DFT results

| formula | space group | case | functional | result | measured |
|---|---|---|---|---|---|
| tetragonal BeCd₄S₅ | I-4, No. 82 | - | HSE06 hybrid DFT | calculated least direct gap 2.64 eV | - |
| orthorhombic TiHf₂O₆ | Pbcn, No. 60 | - | HSE06 hybrid DFT | calculated least direct gap 5.15 eV; calculated band gap with spin-orbit coupling 5.12 eV | - |
| Ca2Al2O5 | Ima2 | - | HSE06 hybrid DFT | calculated least direct gap 5.34 eV; density 3.50 g/cm³; energy above competing phases 13 meV/atom | density = 3480 kg/m³ (orthorhombic, prepared at 2500 MPa, X-ray density) |
| orthorhombic WCs₂O₄ | Pnma, No. 62 | - | HSE06 hybrid DFT | calculated least direct gap 6.17 eV; calculated band gap with spin-orbit coupling 6.17 eV; density 4.97 g/cm³; energy above competing phases -166 meV/atom | - |
| Cd4ZnO5 | R3m | - | HSE06 hybrid DFT | calculated least direct gap 1.08 eV; calculated band gap with spin-orbit coupling 1.07 eV | Cd0.8Zn0.2O (alloy, Fm-3m): optical gap = 2.52 eV (film, Optical gap) |
| tetragonal Zn₂HgMg₂Se₅ | I-4m2, No. 119 | - | HSE06 hybrid DFT | calculated least direct gap 2.04 eV | - |
| rhombohedral GeSe | R3m, No. 160 | - | HSE06 hybrid DFT | calculated least direct gap 0.86 eV; calculated band gap with spin-orbit coupling 0.54 eV | GeSe (orthorhombic layered, Pnma): smallest direct gap = 1.21 eV (300 K, photoreflectance); GeSe (orthorhombic, Pnma): band gap = 1.16 eV |
| tetragonal HgAg₂GeSe₄ | I-4, No. 82 | - | HSE06 hybrid DFT | calculated least direct gap 0.82 eV; density 6.23 g/cm³; energy above competing phases -15 meV/atom | - |
| orthorhombic InMg₂CuSe₄ | Pmn2₁, No. 31 | no spin | r2SCAN+rVV10 | calculated least direct gap 1.12 eV | - |
| rhombohedral TaLiF₆ | R-3, No. 148 | - | HSE06 hybrid DFT | calculated least direct gap 8.71 eV | - |
| monoclinic NiCuO₂ | C2/m, No. 12 | - | r2SCAN+U | calculated least direct gap 2.05 eV | - |
| double perovskite TaInBa₂O₆ | - | - | HSE06 hybrid DFT | calculated least direct gap 5.97 eV; calculated band gap with spin-orbit coupling 5.88 eV; density 7.77 g/cm³; energy above competing phases -65 meV/atom | - |
| SrCa(O2)2 | C2 | - | HSE06 hybrid DFT | calculated least direct gap 5.68 eV | - |
| monoclinic Be₂ZnS₃ | Cc, No. 9 | - | r2SCAN meta-GGA | calculated least direct gap 3.78 eV | - |
| YTeBr | Pmmn | - | HSE06 hybrid DFT | calculated least direct gap 2.13 eV | - |
| rhombohedral AlGeTe | R-3m, No. 166 | - | HSE06 hybrid DFT | calculated least direct gap 1.30 eV; calculated band gap with spin-orbit coupling 1.23 eV | - |
| tetragonal Ga₄GeSb₂Se | I-42m, No. 121 | - | HSE06 hybrid DFT | calculated least direct gap 0.72 eV | - |
| cubic HfTe₃O₈ | Ia-3, No. 206 | - | HSE06 hybrid DFT | calculated least direct gap 5.32 eV; density 6.11 g/cm³; energy above competing phases -25 meV/atom | - |
| chalcopyrite CuBSe₂ | - | - | HSE06 hybrid DFT | calculated least direct gap 2.38 eV; calculated band gap with spin-orbit coupling 2.34 eV; density 5.68 g/cm³; energy above competing phases -8 meV/atom | - |
| orthorhombic CdCa₃O₄ | Cmmm, No. 65 | - | r2SCAN0 | calculated least direct gap 5.75 eV; density 4.61 g/cm³; energy above competing phases 2 meV/atom | - |
| triclinic TaBr₄Cl | P-1, No. 2 | - | HSE06 hybrid DFT | calculated least direct gap 3.30 eV; calculated band gap with spin-orbit coupling 3.18 eV; density 3.72 g/cm³; energy above competing phases 2 meV/atom | - |
| CaAl2O4 | P21/c | - | HSE06 hybrid DFT | calculated least direct gap 6.26 eV; density 2.98 g/cm³; energy above competing phases 1 meV/atom | density = 2.98 g/cm³ (monoclinic, 298 K) |
| BiTeSe | C2/m | - | HSE06 hybrid DFT | calculated least direct gap 1.19 eV | - |
| tetragonal GaInCuAgTe₄ | I-4, No. 82 | - | HSE06 hybrid DFT | calculated least direct gap 1.05 eV; calculated band gap with spin-orbit coupling 0.81 eV | - |
| orthorhombic Hf₂N₂S | Immm, No. 71 | - | HSE06 hybrid DFT | calculated least direct gap 3.20 eV | - |
| orthorhombic Nb₃CaO₆ | Immm, No. 71 | - | HSE06 hybrid DFT | calculated least direct gap 0.49 eV; calculated band gap with spin-orbit coupling 0.47 eV | - |
| monoclinic Zn₂Si₂As₃P | C2, No. 5 | - | HSE06 hybrid DFT | calculated least direct gap 1.79 eV | - |
| defect chalcopyrite ZnGa2S4 | I-4 | - | HSE06 hybrid DFT | calculated least direct gap 3.49 eV; density 3.71 g/cm³ | density = 3.8 g/cm³ (thiogallate) |
| monoclinic Ni₂TeO₃Cl₂ | P2₁/m, No. 11 | - | r2SCAN+U | calculated least direct gap 2.91 eV | - |
| triclinic Ga₂BaSe₄ | P1, No. 1 | - | HSE06 hybrid DFT | calculated least direct gap 3.14 eV; density 4.74 g/cm³; energy above competing phases 55 meV/atom | Ga2BaSe4 (SrAl2Se4 type, Cccm): density = 4.78 g/cm³ (directly measured density) |
| 3R-RhCuO₂ | - | - | HSE06 hybrid DFT | calculated least direct gap 3.01 eV | - |
| trigonal Ga₂AgNaO₄ | P-3m1, No. 164 | - | r2SCANh | calculated least direct gap 3.90 eV; density 6.31 g/cm³; energy above competing phases 8 meV/atom | - |